Calculations on C1 O1 Te1 (R3m, #160) (at 2 GPa) with rVV10 yield a lowest optical phonon at the zone centre (negative if imaginary) of 107.4 cm⁻¹.
Calculations on Ca2 Ge1 Si1 Sr2 (P-4m2, #115) with PET-MAD-S 1.6 (machine-learned potential) yield a volume of 33.9 Å³ per atom.
With EAM (force field), we obtain for Co1 Fe2 Ni5 (Cmmm, #65) a volume of 11.1 Å³ per atom.
Calculations on Ca1 Fe1 O6 Pb1 Sr1 (F-43m, #216) with HSE06 yield a magnetic moment of 0.40 μB per atom.
With PBEsol, we obtain for Al1 Bi2 I1 S4 (C2/m, #12) (+1% biaxial strain in the (001) plane) a median energy of the optical transitions of 3.745 eV, an energy relative to the unstrained cell of 1.211 meV/atom and a mean in-plane stress, positive in tension of 0.796 GPa.
Calculations on Co4 N1 (Pm-3m, #221) (-1% uniaxial strain along [001]) with PBEsol yield an energy relative to the unstrained cell of 1.225 meV/atom and a uniaxial stress, positive in tension of -4.027 GPa.
With PBEsol, we obtain for Ca2LiZn3Al4 (P-4m2) a volume of 19.2 Å³ per atom.
With PBEsol, we obtain for Al3 B1 Ga3 Sb7 (R3m, #160) a formation energy of 0.04 eV per atom.
Calculations on Cr2InTaO6 (R3) with PBEsol (remark: doubtful: differences from other cells or methods may come from unequal k-meshes, smearings or other settings) yield a largest spin moment on one atom of 3.073 μB.
With r2SCAN, we obtain for Al1 La3 Mn1 S7 (P63, #173) (spins ferromagnetic) a lattice constant a of 10.22 Å, a lattice constant c of 6.118 Å, a density of 4.335 g/cm³ and a mean distance to the nearest neighbour of 2.502 Å. Experimentally, Al1 La3 Mn1 S7 (P63) has a = 10.224, c = 6.02 Å.
With r2SCAN, we obtain for Mo2 Nb1 O8 V1 (P2/m, #10) a formation energy of -2.37 eV per atom.
With AM05, we obtain for Cu1 In4 Ni2 (R-3m, #166) a formation energy of 0.05 eV per atom.
With LDA, we obtain for Cu1 Ga2 Te4 (I-42m, #121) (started as Fmm2) a lowest optical phonon at the zone centre (negative if imaginary) of 58.09 cm⁻¹.
With MS0, we obtain for Al1 Fe1 Mn2 Nb2 (Cmcm, #63) a density of states within about 0.4 eV of the Fermi level of 0.687 states/eV per atom, a spin polarisation near the Fermi level of 24.86 % and a largest spin moment on one atom of 1.840 μB.
With LDA, we obtain for AlIn2Se3 (P1) (+1.2% uniaxial strain along [010]) a computed smallest direct gap of 0.691 eV.
With HSE06, we obtain for Ti3C2Si (P63/mmc) (+3% biaxial strain in the (10-10) plane) a computed band gap of 0.00 eV. Measurements on unstrained Ti3C2Si (P63/mmc) find a band gap of 0 eV (a metal, no gap).
Calculations on KO2I (C2/c) with PBEsol yield a lowest optical phonon at the zone centre (negative if imaginary) of 32.07 cm⁻¹, a reflectance at 589 nm of 14.75 %, a refractive index at 589 nm of 2.204, an extinction coefficient at 589 nm of 0.275, a refractive index at 193 nm of 2.304 and an extinction coefficient at 193 nm of 0.749.
With r2SCAN+D3(BJ), we obtain for ordered TaTe1.75S0.25 (Pm, #6) (+4.5% biaxial strain in the (001) plane) a density of states within about 0.4 eV of the Fermi level of 0.538 states/eV per atom, an energy relative to the unstrained cell of 43.49 meV/atom and a mean in-plane stress, positive in tension of 5.680 GPa.
Calculations on orthorhombic MnCoSi (Pnma, #62) with PBEsol+SOC yield a magnetic moment of 1.18 μB per atom.
With HSE06, we obtain for TlCrF6 (R-3) (+1.5% biaxial strain in the (0001) plane, other dimensions held) a largest spin moment on one atom of 2.565 μB.
With vdW-DF-cx, we obtain for Cu1 Ga1 Te2 (I4/mcm, #140) a volume of 23.2 Å³ per atom.
Calculations on Hg4 Se2 Te3 Zn1 (I-4m2, #119) (-0.5% biaxial strain in the (001) plane) with SOGGA yield a volume of 30.5 Å³ per atom.
With HSE06, we obtain for Mg3NbAu4 (P4/mmm) (-1% biaxial strain in the (001) plane) an energy relative to the unstrained cell of 1.275 meV/atom and a mean in-plane stress, positive in tension of -1.128 GPa.
With OFR2, we obtain for Ga1 Rh1 Zr1 (P-62m, #189) a volume of 16.6 Å³ per atom.